Simulation summary

AgCl₂Na [R-3m, no. 166] by DFT (PBEsol) (remark: without LO-TO splitting) => highest zone-center phonon 186 cm-1
BaO₆PbTi₂ [P4/mmm, no. 123], at a pressure of 5 GPa by PET-OMAD-S (machine-learned potential) (remark: without LO-TO splitting) => highest zone-center phonon 700 cm-1
InN₂Sc [R-3m, no. 166], [0001] axis strained by +3%, remaining dimensions unchanged by DFT (PBE) (remark: without LO-TO splitting) => highest zone-center phonon 542 cm-1
AlBiO₃ [R-3, no. 148], (0001) biaxial strain, ε = +1.2% by PBE+D3(BJ) (remark: without LO-TO splitting) => highest zone-center phonon 690 cm-1
Ga₂Ge₂S₅ [P-3m1, no. 164] by DFT (LDA) (remark: without LO-TO splitting) => highest zone-center phonon 324 cm-1
O₃SrTi [P4mm, no. 99] by DFT (PBEsol) (remark: without LO-TO splitting) => highest zone-center phonon 543 cm-1 [observed: O3SrTi (cubic perovskite, Pm-3m): highest zone-centre phonon = 546.1 cm⁻¹ (single crystal, 300 K, FTIR reflectivity)]
InOCl, sheet, +1.2% biaxial strain in its plane by optB88-vdW (remark: without LO-TO splitting) => highest zone-center phonon 579 cm-1
GeO₆SnZn₂ [R3, no. 146] by SevenNet-l3i5 (machine-learned potential) (remark: without LO-TO splitting) => highest zone-center phonon 658 cm-1
Ga₂In₂SSe₃ [P3m1, no. 156], (0001) biaxial strain, ε = -1% by PBE+D3(BJ) (remark: without LO-TO splitting) => highest zone-center phonon 298 cm-1
Al₂GaN₄Y [P-42m, no. 111] by PET-OMAD-S (machine-learned potential) (remark: without LO-TO splitting) => highest zone-center phonon 684 cm-1
Ga₂SeTe [P-6m2, no. 187], at a pressure of 1 GPa by PBE+D3(BJ) (remark: without LO-TO splitting) => highest zone-center phonon 303 cm-1
CaO₂SeTi [P3m1, no. 156] by DFT (PBE) (remark: without LO-TO splitting) => highest zone-center phonon 598 cm-1
α-AlNaO₂, in the unit cell of CuAlO₂ by DFT (PBE) (remark: without LO-TO splitting) => highest zone-center phonon 796 cm-1
Cd2SeS [P-4m2], +1.5% biaxial strain in the (001) plane, other dimensions held by DFT (PBE) (remark: without LO-TO splitting) => highest zone-center phonon 225 cm-1
N₅Sc₃Y₂ [R-3m, no. 166] by PET-OMAD-S (machine-learned potential) (remark: without LO-TO splitting) => highest zone-center phonon 617 cm-1
CNNbTi [P3m1, no. 156] by PET-OMat-S (machine-learned potential) (remark: without LO-TO splitting) => highest zone-center phonon 660 cm-1
rock-salt TiN [Fm-3m], -1% biaxial strain in the (001) plane by PET-MAD-S 1.6 (machine-learned potential) (remark: without LO-TO splitting) => highest zone-center phonon 562 cm-1
AlIn₂PSb₂ [P3m1, no. 156] by MACE-MPA-0 (machine-learned potential) (remark: without LO-TO splitting) => highest zone-center phonon 384 cm-1
Th3Si2 [P4/mbm], +2% biaxial strain in the (100) plane, other dimensions held by DFT (PBEsol) (remark: without LO-TO splitting) => highest zone-center phonon 320 cm-1
Ga₂N₃Sc [P3m1, no. 156] by DFT (PBE) (remark: without LO-TO splitting) => highest zone-center phonon 667 cm-1
C [R-3m, no. 166] by rev-vdW-DF2 (remark: without LO-TO splitting) => highest zone-center phonon 1562 cm-1 [observed: C (diamond, Fd-3m): highest zone-centre phonon = 1332 cm⁻¹ (single crystal, T2g, Raman)]
Sn2HfRuO6 [C2/m] by SevenNet-l3i5 (machine-learned potential) (remark: without LO-TO splitting) => highest zone-center phonon 720 cm-1
Ga₂Ru [P4/mmm, no. 123] by SevenNet-l3i5 (machine-learned potential) (remark: without LO-TO splitting) => highest zone-center phonon 288 cm-1
AsIn₂P [R-3m, no. 166] by PW91 (remark: without LO-TO splitting) => highest zone-center phonon 193 cm-1